Calculated properties

compound	space group	case	method	average volume per atom [Å3/atom]	measured
AlB2-type WB₂	-	-	PBEsol	8.7	volume = 8.03 Å³/atom (diffraction)
beta-Sn₃N₄	-	biaxial ε∥ = +2%, (0001) plane	PET-MAD-S 1.6 (machine-learned potential)	17.2	-
Be	P6₃/mmc	biaxial ε∥ = +0.8%, (0001) plane	optB86b-vdW	8.1	unstrained Be (P63/mmc): volume = 8.11 Å³/atom (diffraction)
ZnNi2O4	Imma	-0.75% uniaxial strain along [100]	PBEsol	9.7	-
L11 PtCu	-	under uniaxial strain of -1% in the [0001] direction	PET-OMat-S (machine-learned potential)	13.9	-
β-CdAu	-	-	PBE	19.4	volume = 18.30 Å³/atom (diffraction)
Si₃CO₈	C2	-	r2SCAN	11.5	-
Cu₂AgAl	Fm-3m	-	EAM (force field)	14.5	-
BaBi₂HfO₆	R32	-	PBEsol	16.5	-
Fe₃Ni₆GeSi₂	P-3m1	-	PBEsol	11.0	-
LiBiHfTiO6	F-43m	-	MACE-MPA-0+D3(BJ) (machine-learned potential)	12.5	-
MgSnO₂	P4mm	at 2 GPa	PBEsol+D3	15.6	-